Simulation summary

Within r2SCAN+rVV10, SnHgK2Se4 (I-42m) (under biaxial strain of -1.5% in the (001) plane) is found to have an energy difference ΔE with respect to the unstrained lattice of 2.414 meV/atom and a mean in-plane stress (negative in compression) of -0.891 GPa. ZrHfSiP (R3m) was studied in GGA-PBEsol, where its enthalpy of formation equals -1.0 eV per atom. Mn2Ca3O5 (Immm) was studied in WC (remark: doubtful: it includes the strain energy of another functional's geometry), where its enthalpy of formation equals -2.6 eV per atom. Ag2Al2Se3S (C2) was studied in HSE, where its mean atomic volume equals 24 A^3/atom. Experimentally, SiC (R3m) has a volume of 10.36 Å³/atom (diffraction). Within GFN1-xTB (tight binding), SiC (carborundum) (P3m1) is found to have a mean atomic volume of 11 A^3/atom. Within rigid-ion Morse (force field), Mg3ZnO4 (Cmmm) (-1% biaxial strain in the (001) plane) is found to have an energy difference ΔE with respect to the unstrained lattice of 2.094 meV/atom and a mean in-plane stress (negative in compression) of -3.615 GPa. Cs2As2TeSSe4 (P1) was studied in PET-MAD-S 1.6 (machine-learned potential), where its lowest optical phonon frequency at Γ (imaginary shown as negative) equals 26.84 cm^-1. In experiments on unstrained Ga0.2In0.8Sb (alloy, F-43m), the band gap is 0.23 eV (polycrystal, 300 K, electrical and optical). GaIn4Sb5 (Imm2) (under biaxial strain of -2.4% in the (001) plane) was studied in r²SCAN (remark: doubtful: the gap is so narrow that the bands may be crossed or inverted), where its theoretical minimum direct band gap equals 0.075 eV.